[r2SCAN] Ru2TiSi in Fm-3m: lattice constant a = 5.959 angstrom [measured: a = 5.96 Å (L2_1, powder, XRD Rietveld refinement)]
[rev-vdW-DF2] tetragonal Na3SbS4 in P-421c: lattice constant a = 7.119 angstrom, lattice constant c = 7.274 angstrom [measured: a = 7.16, c = 7.291 Å (tetragonal, powder, structural analysis from earlier work)]
[PBE0] orthorhombic BeSiN2 in Pna21: bulk elastic modulus = 240 GPa
[HSE06] brucite Mg(OH)2 in P-3m1: lattice constant a = 3.150 angstrom, lattice constant c = 4.797 angstrom [measured: a = 3.142 Å (brucite type)]